Simulation summary

Cd4S3Se (P-43m), neutral Se vacancy, 32-atom cell by PBE -> mean outward shift of the defect site's first shell of neighbours -0.354 Å, largest shift of a host atom 0.593 Å
InKTe<sub>2</sub> (I4/mcm), (101) surface plane, t<sub>film</sub> = 8.5 Å by AM05 -> ionization potential 4.56 eV
2H-SiC (P6<sub>3</sub>mc), (10-10) surface plane, 5.3-Å-thick slab passivated with hydrogen by PBEsol -> ionization potential 5.04 eV
LiBO2 (P21/c) by r2SCAN -> lattice constant a 5.810 Å, lattice constant b 4.357 Å, lattice constant c 6.398 Å, density 2.247 g/cm³, mean distance to the nearest neighbour 1.495 Å, β of the conventional cell 114.8 ° [lab value: a = 5.853, b = 4.346 Å (monoclinic, infinite BO2 chains, single crystal, P2_1/c setting, single-crystal XRD, on the paper's own axes), density 2.18 g/cm³]
Cd3HgS2Se2 (Cm), (010) surface, 10.8 Å film by PBE+D3 (remark: doubtful: it includes the strain energy of another functional's geometry) -> surface energy 0.40 J/m²
Ti<sub>2</sub>ZrHfN<sub>4</sub> (R-3m), (11-20) surface plane, t<sub>film</sub> = 6.3 Å by PBE -> work function 3.13 eV
rock salt AgCl by LDA -> volume 19.5 Å³ per atom [lab value: volume 21.33 Å³/atom (diffraction)]
HfNbN2 (P3m1), Zr substituting for Hf, 1 in 9 by PBEsol -> lattice constant a 3.026 Å, lattice constant c 5.496 Å, mean distance from the doped site to its 6 nearest neighbours 2.264 Å, change in volume per atom 0.148 %
BiSbSe<sub>3</sub> (R3m), two-dimensional structure, 1L nanosheet by PBE+D3(BJ) -> cleavage energy 0.42 J/m²
In<sub>3</sub>AsSb<sub>2</sub> (I-4m2), (100) surface plane, t<sub>film</sub> = 9.2 Å by LAK -> ionization potential 4.81 eV
Al<sub>2</sub>Ga<sub>2</sub>As<sub>3</sub>Sb (R3m), (11-20) surface plane, t<sub>film</sub> = 6.1 Å by PET-MAD-S 1.6 (machine-learned potential) -> surface energy 0.73 J/m²
GaBAsSb (R3m), (11-20) surface plane, t<sub>film</sub> = 3.8 Å by PBEsol -> electron affinity 4.08 eV
Pb<sub>5</sub>S<sub>4</sub>Se (R-3m), (11-20) surface plane, t<sub>film</sub> = 8.4 Å by PBEsol -> electron affinity 3.43 eV
α-TiNBr (Pmmn), two-dimensional structure, 2 layers thick by PBE+D3(BJ) -> calculated band gap 0.62 eV
Al<sub>2</sub>GaN<sub>3</sub> (Cm) by PBE0@PBE -> calculated band gap 5.15 eV [lab value: Al2GaN3 (alloy, P63mc): band gap 4.87 eV (film, optical transmittance and reflectance)]
NbSiP (P4/nmm), neutral Si vacancy defect (Vac<sub>Si</sub>), relative to the pure elements, supercell of 24 atoms by PBEsol -> formation energy 1.86 eV
In<sub>4</sub>AsPO<sub>10</sub> (P1), neutral In vacancy defect (Vac<sub>In</sub>) (site 4 of 4), relative to the pure elements, supercell of 32 atoms by PBE -> formation energy 4.74 eV
InBi<sub>2</sub>SbS<sub>2</sub>Te<sub>4</sub>, Mg incorporated on the Bi sublattice (Mg<sub>Bi</sub>) (site 2 of 2) in a sheet, 1 out of 4 by r²SCAN+rVV10 -> largest spin moment on one atom 0.095 μB
Sn4SeSO6 (R3m) by LDA (remark: doubtful: it includes the strain energy of another functional's geometry) -> energy of mixing from Sn2SO3 and Sn2SeO3 in the R-3m structure 1.033 meV/atom
SnSi<sub>3</sub>Ge<sub>4</sub> (P3m1) by PBEsol -> lattice constant a 4.009 Å, lattice constant c 13.24 Å
2H-CdI<sub>2</sub>, two-dimensional structure, 2 layers thick by PBEsol+D3(BJ) -> hole mass (harmonic mean over directions) 0.519 m_e
Mo<sub>3</sub>W<sub>4</sub> (I4/mmm), neutral W vacancy defect (Vac<sub>W</sub>) (next to 4 Mo and 4 W), 35-atom supercell, W-rich conditions by PBEsol (remark: doubtful) -> formation energy 3.30 eV
KO<sub>3</sub>Br (R3m), (11-20) surface plane, t<sub>film</sub> = 14.8 Å by HSEsol -> electron affinity 2.21 eV
RbCsS<sub>3</sub> (Cmc2<sub>1</sub>) by PBE -> volume 34.3 Å³ per atom
Sc2O3, (0001) film, about 7 Å thick, with S for the outermost O by rSCAN -> density of states within about 0.2 eV of the Fermi level 0.129 states/eV per atom
HgCdS<sub>2</sub> (P3m1), (11-20) surface plane, t<sub>film</sub> = 8.3 Å by HSE06 -> calculated band gap 2.33 eV
BiSbSe<sub>2</sub>Te, two-dimensional structure by PBE -> formation energy -0.24 eV per atom
WMoSi4 (Cmmm), (010) surface, 11.8 Å film by PBEsol -> density of states within about 0.2 eV of the Fermi level 0.415 states/eV per atom
alpha-quartz SiO2 (P3221) by BKS (force field) -> volume 12.7 Å³ per atom [lab value: volume 12.55 Å³/atom (diffraction)]
SmOCl (P4/nmm), (100) surface plane, t<sub>film</sub> = 3.9 Å by HSE06+D3(BJ)-ATM (remark: doubtful: differences from other cells or methods may come from unequal k-meshes, smearings or other settings) -> largest spin moment on one atom 4.857 μB
Mg<sub>2</sub>GeSnN<sub>4</sub> (Pc) by PBE -> hole mass (harmonic mean over directions) 0.487 m_e
rhombohedral B<sub>4</sub>C, neutral B vacancy defect (Vac<sub>B</sub>) (next to 6 B), supercell of 60 atoms by r2SCAN -> calculated widest gap near the Fermi level 0.380 eV, calculated gap between filled and empty levels 0.096 eV [lab value: undoped B4C (rhombohedral, R-3m): band gap 2.1 eV (298 K, listed as direct)]